First-principles data

Within DFT-LDA, MnGeP$_{2}$ (I$\bar{4}$2d, #122) is found to have a mean atomic volume of 17.4 Å3/atom.
ε-TeI$_{4}$ was studied in BLYP (remark: it relaxed far from the starting structure), where its theoretical E$_{g}$^dir equals 1.95 eV.
Within optB88-vdW, rocksalt CaTe is found to have a theoretical E$_{g}$^dir of 2.64 eV.
rocksalt BaSe (Fm$\bar{3}$m, #225) was studied in HSEsol, where its shear modulus of a randomly oriented polycrystal equals 23.8 GPa, its isotropic modulus of elasticity E equals 59.9 GPa, its isotropic Poisson ratio ν equals 0.258, its C$_{11}$ equals 94.9 GPa, its C$_{12}$ equals 14.4 GPa and its C$_{13}$ equals 14.4 GPa.
CrC6O6 (Pnma) was studied in HSE06+D3 (remark: D3 may have made this false), where its a-axis lattice constant equals 11.561 angstrom, its b lattice parameter equals 10.923 angstrom and its c equals 6.217 angstrom. Experimentally, CrC6O6 (Pnma) has a = 11.474, b = 10.894, c = 6.189 Å (11 K, diffraction, on the paper's own axes).
Within DFT-LDA, rocksalt SrSe is found to have an a-axis lattice constant of 6.123 angstrom. Measurements on SrSe (Fm-3m) find a = 6.237 Å.
monoclinic GaTe (C2/m, #12) was studied in HSEsol, where its ΔE$_{f}$ equals -0.43 eV/atom. In the lab, GaTe (C2/m) shows a formation enthalpy of -78 kJ/mol (298 K, calorimetry).
Within r²SCAN0, perovskite BaZrS3 (Pnma) is found to have a theoretical VBM–CBM gap of 2.69 eV. Experiment gives BaZrS3 (Pnma) a band gap of 1.73 eV (perovskite, direct, UV-Vis and photoluminescence).